Computed values

optB86b-vdW run on MgNScY2 [P4/mmm] finished: volume = 21.2 Å3/atom
DFT-r2SCAN run on Al4InP3Sb2 [R3m] finished: volume = 24.9 Å3/atom
PET-OMAD-S (machine-learned potential) run on B4CO4 [I-4], at 5 GPa finished: volume = 6.5 Å3/atom
DFT-PBEsol run on CaInMgZn3 [I4/mmm] finished: volume = 19.8 Å3/atom
HSE06+D3 run on mercury(I) bromide (HgBr) [I4/mmm] finished: volume = 31.9 Å3/atom [experiment: volume = 30.00 Å³/atom (diffraction)]
DFT-PBEsol run on AgGaHf [P-6m2] finished: volume = 17.5 Å3/atom
HSE06+D3(BJ) run on As2BiSb [R3m], +1% uniaxial strain along [1-100] finished: volume = 26.1 Å3/atom
DFT-r2SCAN run on BiCa3In6Sb2 [C2/m] finished: volume = 27.3 Å3/atom